Measurements on MoSi2 (I4/mmm) find a shear modulus of 191 GPa. Measurements on MoSi2 (tetragonal, I4/mmm) find a Young's modulus of 388.6 GPa (sample density 6.041 g/cm3, about 97% dense). Calculations on β-MoSi$_2$ with DFT-PBEsol yield an arithmetic mean of the Voigt and Reuss shear moduli of 159.3 GPa, a Hill-averaged Young's modulus of 385.5 GPa, an elastic stiffness constant C$_{11}$ of 436.3 GPa, an elastic stiffness constant C$_{12}$ of 80.70 GPa, an elastic stiffness constant C$_{13}$ of 129.9 GPa and an elastic stiffness constant C$_{33}$ of 443.2 GPa. With DFT (LDA), we obtain for rock-salt MgS (-1% biaxial strain in the (001) plane) an electron effective mass m* of 0.34 mₑ. With EAM (force field), we obtain for MoAg (space group Pm-3m) an arithmetic mean of the Voigt and Reuss shear moduli of 78.68 GPa, a Hill-averaged Young's modulus of 210.7 GPa, a Poisson's ratio (Voigt–Reuss–Hill average) of 0.339, a polycrystalline longitudinal elastic wave velocity v$_l$ of 5.602 km s⁻¹, a shear sound speed (polycrystalline) of 2.764 km s⁻¹ and a θ$_D$^el of 363.4 K. Calculations on InCu$_2$ScO$_4$ (space group C2/m) with DFT-PBEsol (remark: doubtful) yield a hole effective mass (harmonic mean over directions) of 3.297 mₑ. Calculations on ZrWO5 (space group Pm) (+2% biaxial strain in the (001) plane) with GLLB-SC yield a computed E$_g$ of 2.2 eV. In the lab, GeO2 (P3121) shows a band gap of 6.6 eV (hexagonal, quartz type). Calculations on quartz-type GeO$_2$ with hybrid DFT (HSE06) yield a computed minimum direct band gap of 5.404 eV. Measurements on unstrained TiN (Fm-3m) find a volume of 9.51 Å³/atom (diffraction). Calculations on rock-salt TiN (space group Fm$\bar{3}$m) (+1.5% uniaxial strain along [001]) with DFT (r2SCAN) yield a cell volume per atom of 10 Å³/atom. Calculations on a freestanding sheet of GeTe (-1.5% biaxial strain in its plane) with HSE06@PBE yield a computed E$_g$ of 0.6 eV.